Computed values

PbO2 in C2/m
functional: r2SCAN+rVV10
V/N: 14.1 Å³ per atom
lab value: PbO2 (P42/mnm): volume = 13.87 Å³/atom (diffraction)

NpOs2Si2 in #139
functional: PET-OMat-S (machine-learned potential)
V/N: 16.8 Å³ per atom

Hf4ZrRh in P4/mmm
functional: DFT-PBEsol
V/N: 20.1 Å³ per atom

alpha-diplatinum silicide
functional: DFT-PBEsol
V/N: 15.3 Å³ per atom
lab value: volume = 15.49 Å³/atom (diffraction)

Bi2O6PbSn in #146
functional: DFT-PBEsol
V/N: 15.8 Å³ per atom

S4Se2Sn3 in #8
functional: rev-vdW-DF2
V/N: 24.1 Å³ per atom

Pb4Se3Sr2Te3 in #12
functional: HISS
V/N: 32.7 Å³ per atom

InS2SeY in #8
functional: HSE06+D3
V/N: 26.5 Å³ per atom

AlBa2Sn3Zn4 in #115
functional: PET-MAD-S 1.6 (machine-learned potential)
V/N: 24.6 Å³ per atom

platinum tetrafluoride in #109
functional: HSEsol
V/N: 12.8 Å³ per atom
lab value: PtF4 (Fdd2): volume = 12.71 Å³/atom (293 K, diffraction)

ZrRhGa in P-62m
functional: DFT-PBEsol
V/N: 16.5 Å³ per atom

Lu3MgRh3Zn2 in #38
functional: DFT-r2SCAN
V/N: 18.5 Å³ per atom

Fe2GaTi3 in #123
functional: SevenNet-0 (machine-learned potential)
V/N: 14.1 Å³ per atom

CaUO4 in R-3m
functional: MACE-MPA-0 (machine-learned potential)
V/N: 13.1 Å³ per atom

SrCo2GeP in I4mm
functional: DFT-PBEsol
V/N: 16.5 Å³ per atom

HfTiGaSi2 in Cm
functional: BEEF-vdW
V/N: 16.1 Å³ per atom

Co2Ni5Pt2 in #12
functional: DFT-HSE06
remark: doubtful: it relaxed to a cell whose proportions differ from the given one's by over 8%
V/N: 12.7 Å³ per atom

LiY3 in #194
functional: DFT-PBEsol
V/N: 28.6 Å³ per atom

Cu2Se3Te in #9
functional: DFT-r2SCAN
V/N: 23.3 Å³ per atom

AgCdSc2 in #51
functional: DFT-PBEsol
V/N: 20.2 Å³ per atom

SrAs2S4 in P1
functional: DFT-HSE06
V/N: 26.7 Å³ per atom

Cr8MoNb2V in #115
functional: DFT-PBEsol
V/N: 13.0 Å³ per atom

BeNaAgSiSe4 in I-4
functional: PET-OMat-S (machine-learned potential)
V/N: 23.6 Å³ per atom

Ca3CdO5Sr in #8
functional: SevenNet-l3i5 (machine-learned potential)
V/N: 14.7 Å³ per atom